{"formula": "SrCu2O2", "sg": "No. 141", "xc": "HSE06", "theoretical band-gap energy [eV]": 3.2, "measured": "band gap = 3.3 eV (298 K)"}
{"formula": "BiScO4", "sg": "No. 13", "xc": "HSE06", "theoretical band-gap energy [eV]": 2.6}
{"formula": "PdPt3S4", "sg": "No. 47", "xc": "r2SCAN", "theoretical band-gap energy [eV]": 0.4}
{"formula": "Ge3TeI2Br2", "sg": "No. 5", "xc": "HSE06", "theoretical band-gap energy [eV]": 1.9}
{"formula": "Hg3HfCl6", "sg": "R-3", "xc": "HSE06+D3", "theoretical band-gap energy [eV]": 3.1}
{"formula": "Sr2CdZn3O6", "sg": "P1", "xc": "r2SCAN", "theoretical band-gap energy [eV]": 1.8}
{"formula": "BaAgF5", "sg": "I-4m2", "xc": "HSE06", "theoretical band-gap energy [eV]": 1.9}
{"formula": "RbTlF2", "sg": "No. 59", "xc": "r2SCAN", "theoretical band-gap energy [eV]": 4.2}
{"formula": "Ge2PoI2", "sg": "No. 160", "xc": "HSE06", "theoretical band-gap energy [eV]": 1.0}
{"formula": "NaCaSb", "sg": "No. 62", "xc": "HSE06+D3", "theoretical band-gap energy [eV]": 1.7}
{"formula": "MgTaON", "sg": "No. 186", "xc": "r2SCAN", "theoretical band-gap energy [eV]": 1.5}
{"formula": "CsYZnSe3", "sg": "No. 63", "xc": "HSE06", "theoretical band-gap energy [eV]": 3.1, "measured": "band gap = 2.41 eV ((010) face, optical)"}
{"formula": "Ba2LaSbO6", "sg": "R-3", "xc": "HSE06", "theoretical band-gap energy [eV]": 5.9}
{"formula": "TmPd2Si2", "sg": "I4/mmm", "xc": "r2SCAN", "remark": "4f levels left out", "theoretical band-gap energy [eV]": 0.0}
{"formula": "In2Te2BrCl", "sg": "No. 6", "xc": "HSE06", "theoretical band-gap energy [eV]": 2.1}
{"formula": "LiThCd2", "sg": "No. 225", "xc": "PBEsol", "theoretical band-gap energy [eV]": 0.0}
{"formula": "RbSb3O4I2", "sg": "P1", "xc": "HSE06", "theoretical band-gap energy [eV]": 3.3}
{"formula": "Ba2NH", "sg": "No. 166", "xc": "G0W0 with spin-orbit coupling", "theoretical band-gap energy [eV]": 2.3}
{"formula": "jacutingaite (HgPt2Se3)", "xc": "r2SCAN", "theoretical band-gap energy [eV]": 0.0}
{"formula": "CsSi4(SeH)3Se7", "sg": "No. 146", "xc": "DD-r2SCANH with spin-orbit coupling", "theoretical band-gap energy [eV]": 4.3}
{"formula": "La3InS6", "sg": "Pnn2", "xc": "r2SCAN", "theoretical band-gap energy [eV]": 1.4}
{"formula": "NaZnAs", "sg": "No. 62", "xc": "HSE06", "theoretical band-gap energy [eV]": 1.2}
{"formula": "CrO3", "sg": "No. 40", "xc": "r2SCAN+rVV10", "theoretical band-gap energy [eV]": 2.2, "measured": "optical gap = 2.0 eV"}
{"formula": "RbZnSb", "sg": "No. 194", "xc": "HSE06", "theoretical band-gap energy [eV]": 1.3}